First-principles data

In experiments on CsErS2 (P63/mmc), a = 4.041 Å. DFT (PBEsol) gives hexagonal CsErS$_2$ (space group P6$_3$/mmc, hexagonal) (remark: not the ground state) a lattice constant a of 4.036 Å, a lattice constant c of 15.67 Å, a density of 5.473 g/cm³ and a mean distance to the nearest neighbour of 2.899 Å. r2SCAN meta-GGA gives monoclinic SrTi$_3$O$_7$ (space group P2$_1$/m, monoclinic) (+1% strain applied along the [100] axis) a lattice constant a of 6.710 Å, a lattice constant b of 3.800 Å, a lattice constant c of 10.71 Å, a density of 4.215 g/cm³, a mean distance to the nearest neighbour of 1.904 Å and a shortest distance from O to its first shell of neighbours of 1.772 Å. Experimentally, CoPt (P4/mmm) has a = 2.691, c = 3.684 Å (diffraction). Experimentally, CoPt (phase not stated) has a density of 15.7 g/cm³ (X-ray density). DFT (PBEsol) predicts that fct CoPt has a lattice constant a of 2.656 Å, a lattice constant c of 3.662 Å, a density of 16.33 g/cm³, a mean distance to the nearest neighbour of 2.623 Å, a shortest distance from Pt to its first shell of neighbours of 2.623 Å and a longest distance from Pt to its first shell of neighbours of 2.656 Å. r²SCAN+rVV10 predicts that monoclinic HfNbSe$_2$Te$_2$ (space group C2/m, monoclinic) (biaxially strained by +1% in the (100) plane) has a lattice constant a of 14.59 Å, a lattice constant b of 3.726 Å, a lattice constant c of 6.520 Å, a density of 7.096 g/cm³, a mean distance to the nearest neighbour of 2.701 Å and a shortest distance from Nb to its first shell of neighbours of 2.638 Å. r2SCAN meta-GGA gives rhombohedral Ti$_3$MoCo$_4$ (space group R$\bar{3}$m, rhombohedral) a lattice constant a of 4.234 Å, a lattice constant c of 20.71 Å, a density of 7.364 g/cm³ and a mean distance to the nearest neighbour of 2.577 Å. r2SCAN meta-GGA gives orthorhombic Mo$_2$IrAg$_2$Pt$_3$ (space group Pmm2, orthorhombic) (-2% strain applied along the [001] axis) a lattice constant a of 2.765 Å, a lattice constant b of 4.593 Å, a lattice constant c of 9.661 Å, a density of 16.04 g/cm³, a mean distance to the nearest neighbour of 2.763 Å and a shortest distance from Pt to its first shell of neighbours of 2.765 Å. r2SCAN meta-GGA gives orthorhombic BaSrPdAg$_3$Ga$_4$ (space group I2$_1$2$_1$2$_1$, orthorhombic) (+4.5% strain applied along the [001] axis) a lattice constant a of 6.255 Å, a lattice constant b of 6.365 Å, a lattice constant c of 22.44 Å, a density of 6.943 g/cm³, a mean distance to the nearest neighbour of 2.783 Å and a shortest distance from Pd to its first shell of neighbours of 2.580 Å. Experiment gives CaGa2O4 (Pnma) a = 9.125, b = 2.985, c = 10.561 Å (laboratory powder XRD, on the paper's own axes). r2SCAN meta-GGA predicts that calcium-ferrite-type CaGa2O4 (space group Pnma) has a lattice constant a of 9.135 Å, a lattice constant b of 2.991 Å, a lattice constant c of 10.60 Å, a density of 5.586 g/cm³ and a mean distance to the nearest neighbour of 2.039 Å. r2SCAN meta-GGA predicts that rhombohedral Pd$_2$NiSn$_4$ (space group R$\bar{3}$m, rhombohedral) (+1.5% strain applied along the [1$\bar{1}$00] axis) has a lattice constant a of 4.249 Å, a density of 8.723 g/cm³, a mean distance to the nearest neighbour of 2.640 Å and a mean transverse strain of -0.561 %. r2SCAN meta-GGA gives orthorhombic Li$_2$RuO$_3$ (space group Immm, orthorhombic) a lattice constant a of 2.901 Å, a lattice constant b of 3.968 Å, a lattice constant c of 9.039 Å, a density of 5.201 g/cm³ and a mean distance to the nearest neighbour of 1.989 Å. r2SCAN meta-GGA predicts that SnC9Si2 (space group P-4m2) (+1.2% uniaxial strain along [110]) has a lattice constant a of 2.864 Å, a lattice constant c of 12.76 Å, a density of 4.489 g/cm³, a mean distance to the nearest neighbour of 1.736 Å, a shortest distance from C to its first shell of neighbours of 1.643 Å and a longest distance from C to its first shell of neighbours of 1.839 Å. In the lab, MoS2 (hexagonal, P63/mmc) at ambient pressure shows a density of 5060 kg/m³ (298 K). r²SCAN+rVV10 predicts that hexagonal MoS$_2$ (space group P$\bar{6}$m2, hexagonal) (at 2 GPa) has a lattice constant a of 3.156 Å, a lattice constant c of 18.63 Å, a density of 4.961 g/cm³, a mean distance to the nearest neighbour of 2.397 Å and a mean distance from the S site to its 3 nearest neighbours of 2.397 Å.